Calculated properties

Formula  Space group  System  Functional  Result  observed
orthorhombic PbLaKSeTe2  No. 63  on the lattice of PbLaAgSeTe2  HSE06  calculated minimum vertical band gap 1.583 eV  -
rhombohedral SrIn2P2  No. 166  -  HSE06  calculated minimum vertical band gap 0.859 eV  -
tetragonal Li2TlAsS4  No. 121  -  HSE06  calculated minimum vertical band gap 2.371 eV  -
tetragonal Hf2TiSiO8  No. 119  at 3 GPa  HSE06  calculated minimum vertical band gap 5.577 eV  -
Ga4PAs3  P-4m2  -  r²SCAN  calculated minimum vertical band gap 1.269 eV  Ga4PAs3 (alloy, F-43m): band gap = 1.72 eV (film, photoluminescence)
trigonal Ca3Cd2Cu2As4  No. 164  -2.25% biaxial strain in the (11-20) plane, other dimensions held  HSE06  calculated minimum vertical band gap 1.063 eV; strain energy per atom 10.16 meV atom⁻¹; half-trace of the in-plane stress tensor (compression negative) -3.481 GPa  -
beta-bismuth orthoarsenate  -  -  mBJ  calculated minimum vertical band gap 4.318 eV  -
InAl3P3Sb  P3m1  -  sX-LDA  calculated minimum vertical band gap 0.798 eV; harmonic mean of the directional hole effective masses 0.285 m0  -
orthorhombic Ga2BP3  No. 36  +0.75% uniaxial strain along [010]  LC-ωPBE  calculated minimum vertical band gap 6.777 eV  -
rock-salt NaF  Fm-3m  -1.5% biaxial strain in the (111) plane  HSE06  calculated minimum vertical band gap 8.727 eV  unstrained NaF (Fm-3m): optical gap = 10.71 eV
OsRuSb4  P2/m  -  OFR2  calculated minimum vertical band gap 0.635 eV  -
SiSn  Pmma  +3.6% biaxial strain in the (001) plane  SCAN0  calculated minimum vertical band gap 0.823 eV  -
tetragonal In4PAs2Sb  No. 111  -  HISS  calculated minimum vertical band gap 0.555 eV  -
rhombohedral MgCdZn5Se7  No. 160  -  r²SCAN  calculated minimum vertical band gap 1.638 eV  -
BaTeWO6  P3  -  PBEsol  calculated minimum vertical band gap 3.121 eV  -
Li3BiS4  I-42m  -  HSE06  calculated minimum vertical band gap 2.188 eV; harmonic mean of the directional hole effective masses 0.669 m0; GH 13.71 GPa; Hill Young's modulus EH 35.65 GPa; single-crystal elastic constant C11 39.25 GPa; single-crystal elastic constant C12 23.80 GPa  -
orthorhombic GaAl2B2As5  No. 44  -  SCAN  calculated minimum vertical band gap 0.655 eV  -
tetragonal Ag2TlBSe4  No. 82  -  HSE06  calculated minimum vertical band gap 1.032 eV  -
Si2ZrTiO8  Cmm2  -  MS-PBEl  calculated minimum vertical band gap 2.240 eV  -
monoclinic CsRb3Br8  No. 8  -  HSE06  calculated minimum vertical band gap 2.605 eV  -
orthorhombic Cs2PtCl2Br2  No. 25  -3% biaxial strain in the (001) plane  HSE06  calculated minimum vertical band gap 3.338 eV; strain energy per atom 5.231 meV atom⁻¹; half-trace of the in-plane stress tensor (compression negative) -0.717 GPa  -
B1 aluminium nitride  -  at 15 GPa  PBEsol  calculated minimum vertical band gap 6.344 eV  AlN (F-43m): smallest direct gap = 5.93 eV (film, spectroscopic ellipsometry)
monoclinic SnZn3Se2STe  No. 8  -  SCAN  calculated minimum vertical band gap 1.769 eV  -
rhombohedral As3SbSe2Te4  No. 160  -  HSE06+D3(BJ)  calculated minimum vertical band gap 0.335 eV  -
trigonal LiIrS2  No. 156  -  HSE06  calculated minimum vertical band gap 2.487 eV  -
tetragonal Be4CdTe5  No. 119  -  PBEsol  calculated minimum vertical band gap 1.631 eV  -
orthorhombic indium orthoarsenate (InAsO4)  No. 63  -  HSE06  calculated minimum vertical band gap 3.716 eV; harmonic mean of the directional hole effective masses 1.623 m0; GH 45.52 GPa; Hill Young's modulus EH 115.5 GPa; VRH Poisson's ratio 0.268; vL (polycrystal) 5.207 km s⁻¹  -
monoclinic Tl2Ga2S3Se  No. 8  -  r2SCAN+rVV10  calculated minimum vertical band gap 2.059 eV  -
rhombohedral Zn2GaAl3O8  No. 166  -1.2% biaxial strain in the (0001) plane  HSE06  calculated minimum vertical band gap 5.628 eV  -
MgSnN2  I-42d  -  HSE06  calculated minimum vertical band gap 2.223 eV  MgSnN2 (alloy, Fm-3m): band gap = 2.3 eV
monoclinic In3AlSbPAs2  No. 8  -  HISS  calculated minimum vertical band gap 0.860 eV; harmonic mean of the directional hole effective masses 0.160 m0  -
tetragonal SrAl2Te4  No. 125  -3% biaxial strain in the (110) plane  HSE06  calculated minimum vertical band gap 1.931 eV  -